Computed values

r²SCAN+rVV10 run on CoZr2Si2 [C2/m] finished: theoretical band gap = 0.00 eV
TASK run on ordered Sc0.25Ga0.25Al0.5N [P-42m], -1.5% uniaxial strain parallel to [001] finished: theoretical band gap = 4.29 eV
hybrid DFT (HSE06) run on In2CuAgTe4 [I-4], at 2 gigapascals finished: theoretical band gap = 1.10 eV
r²SCAN+D3(BJ) run on 2H-WS2 [P63/mmc], +2.25% uniaxial strain parallel to [11-20] finished: theoretical band gap = 1.08 eV; vs expt.: unstrained WS2 (P63/mmc): band gap 1.4 eV (bulk, indirect)
hybrid DFT (HSE06) run on Zn2PN3 [Cmc21] finished: theoretical band gap = 4.19 eV; vs expt.: band gap 3.8 eV (powder, 295 K, diffuse reflectance)
RS-DDH run on cubic CdTe, +4.5% uniaxial strain parallel to [110] finished: theoretical band gap = 1.32 eV; vs expt.: unstrained CdTe (F-43m): band gap 1.56 eV (bulk)
hybrid DFT (HSE06) run on In4ZnSb4S [R3m] finished: theoretical band gap = 0.26 eV
hybrid DFT (HSE06) run on Al4YSr [I-4m2] finished: theoretical band gap = 0.00 eV
hybrid DFT (HSE06) run on Pt3S2Se4 [P3m1], same cell size and shape as Sn3S2Se4 finished: theoretical band gap = 0.94 eV
DFT-PBEsol run on In3AuAs2Te2 [P-4m2] finished: theoretical band gap = 0.00 eV
hybrid DFT (HSE06) run on 15R-SiC [R3m], +0.8% biaxial strain in the (11-20) plane finished: theoretical band gap = 2.77 eV; vs expt.: unstrained SiC (15R, R3m): band gap 3.0 eV (indirect)
DFT (LDA) run on NbVB4 [Pmmm], 1 + 1 superlattice finished: theoretical band gap = 0.00 eV
PBEsol+U run on TiZnO3 [Cmc21], -1.5% uniaxial strain parallel to [010] finished: theoretical band gap = 2.83 eV; vs expt.: unstrained TiZnO3 (R-3): band gap 3.1 eV
HSE06+D3(BJ) run on 4H-SnS2 [P63mc] finished: theoretical band gap = 2.03 eV; vs expt.: band gap 2.22 eV (4-layer polytype, optical absorption)
optB88-vdW run on ordered HfGa0.5Al1.5 [R-3m] finished: theoretical band gap = 0.00 eV
r²SCANh run on CdClI [P3m1] finished: theoretical band gap = 3.09 eV
DFT-PBEsol run on chalcopyrite MgSiN2, +2% equibiaxial strain in (001) finished: theoretical band gap = 3.47 eV; vs expt.: unstrained MgSiN2 (wurtzite-type superstructure, orthorhombic, Pna21): band gap 5.6 eV (powder, X-ray absorption and emission spectroscopy)
HISS run on AgCuHgGeSe4 [I-4], +1% biaxial strain in the (100) plane finished: theoretical band gap = 0.90 eV
evGW@r²SCAN run on ordered In0.75Ga0.25P0.5As0.5 [Amm2], shear strain of +1.12% between the [100] and [010] directions finished: theoretical band gap = 0.86 eV
r²SCANh run on ordered Mg0.6Zn0.4O [C2/m] finished: theoretical band gap = 4.26 eV
DFT-PBEsol run on Ti2Ge [P4/nmm] finished: theoretical band gap = 0.00 eV
DFT (r2SCAN) run on SnCdPbS3 [P3m1], +0.75% equibiaxial strain in (0001) finished: theoretical band gap = 0.71 eV
hybrid DFT (HSE06) run on ordered Mo0.25W0.75O3 [Pm], +0.8% equibiaxial strain in (001) (remark: doubtful: two programs disagree under PBEsol) finished: theoretical band gap = 2.39 eV
MS1 run on ordered Zr0.5Ti0.5PtSi [P-4m2], under biaxial strain of -2.4% in the (100) plane, other dimensions fixed finished: theoretical band gap = 1.23 eV
DFT (r2SCAN) run on Ca2Au2AsP [P3m1], +3.6% shear strain between [0001] and [11-20] (remark: doubtful) finished: theoretical band gap = 0.00 eV
hybrid DFT (HSE06) run on Al2In2N3As [Cmm2], at 1.5 gigapascals finished: theoretical band gap = 0.00 eV
hybrid DFT (HSE06) run on Al2SiSe [I-42d] finished: theoretical band gap = 1.81 eV
MS-B86bl run on BaSrAg2Zn2 [P-3m1] finished: theoretical band gap = 0.00 eV
PBEsol+D3(BJ) run on Ag2C [Fm-3m] finished: theoretical band gap = 0.00 eV
evGW@r²SCAN run on Bi3SbO2S4 [Cm] finished: theoretical band gap = 2.02 eV
HISS+SOC run on AcLi2NaP2 [P-3m1], -4.5% equibiaxial strain in (0001) finished: theoretical band gap = 1.37 eV
hybrid DFT (HSE06) run on Sc2CdGa [Fm-3m], on the lattice of Sc2ZnGa finished: theoretical band gap = 0.00 eV